DFT results

Crystal & Symmetry & Theory & Remark & Result & measured \\
\hline
rutile F2Fe & - & PBE+D3 & D3 may have made this false & computed energy band gap 0.43 eV & - \\
orthorhombic CKN & Pmmn, No. 59 & r2SCAN & in the model cell's axes, which needn't be the real crystal's & single-crystal elastic constant C11 28.5 GPa; single-crystal elastic constant C12 4.1 GPa; single-crystal elastic constant C13 20.4 GPa; single-crystal elastic constant C33 39.2 GPa & - \\
hexagonal Si2V & - & MACE-MPA-0 (a learned potential that was trained on PBE), at its own relaxed structure and not DFT's & - & ΔE_f -0.49 eV per atom & formation enthalpy -30 kcal/mol, or -0.434 eV/atom (298 K) \\
scheelite-type MoO4Sr & I4_1/a, No. 88 & PBEsol & - & a-axis length 5.382 Å; unit-cell parameter c 11.903 Å & a = 5.36, c = 11.94 Å (scheelite) \\
B20 MnSi & P213 & r2SCAN+D4 & - & mean atomic volume 11.7 Å³/atom & volume 11.84 Å³/atom (diffraction) \\
α-O3Ti2 & - & PBE+D3 & - & P-wave velocity 8.58 km/s; shear sound velocity 4.36 km/s; Debye temperature θ_D 668 K & longitudinal speed of sound 8.535 km/s (α-Al2O3 type, 296 K, Hill average of single-crystal constants, ultrasonic pulse), transverse speed of sound 4.529 km/s (α-Al2O3 type, 300 K, Hill average of single-crystal constants, ultrasonic pulse), Debye temperature 674 K (corundum, calorimetric) \\
Heusler Pd2ZrAl & Fm-3m & optB86b-vdW & - & a-axis length 6.421 Å & a = 6.394 Å (polycrystal, powder X-ray diffraction) \\
B4K2O7 & P-1, No. 2 & BEEF-vdW & - & a-axis length 6.582 Å; lattice constant b 9.785 Å; unit-cell parameter c 10.560 Å; unit-cell parameter α 89.15 °; angle between the a and c axes 77.28 °; γ 78.93 ° & - \\
lacunar spinel GaNb4S8 & - & PBE & - & mean atomic volume 19.6 Å³/atom & volume 19.14 Å³/atom (293 K, diffraction) \\
β-Ga2O3 & C2/m, No. 12 & r2SCANh & - & bulk modulus B_0 189 GPa & bulk modulus 185 GPa (β, 298 K, Voigt average of measured single-crystal stiffnesses) \\
AlS8V4 & F-43m, No. 216 & rVV10 & - & a-axis length 9.710 Å & a = 9.656 Å (X-ray powder diffraction) \\
rhombohedral IKO3 & - & r2SCAN & - & electronic part of the relative permittivity (ε_el) 3.39 & - \\
CdP2Si & I-42d, No. 122 & revTPSS & - & mean atomic volume 21.2 Å³/atom & - \\
NaV2O4 & C2/c & vdW-DF3-opt2 & - & P-wave velocity 6.04 km/s; shear sound velocity 3.34 km/s; Debye temperature θ_D 447 K & - \\
tremolite (Ca2H2Mg5O24Si8) & - & r2SCAN+rVV10 & - & mean atomic volume 10.9 Å³/atom & volume 11.03 Å³/atom (diffraction) \\
B1 CNb & - & rev-vdW-DF2 & the same as its TO mode, since it is a metal in this method & LO phonon frequency at Γ 529 cm^-1 & - \\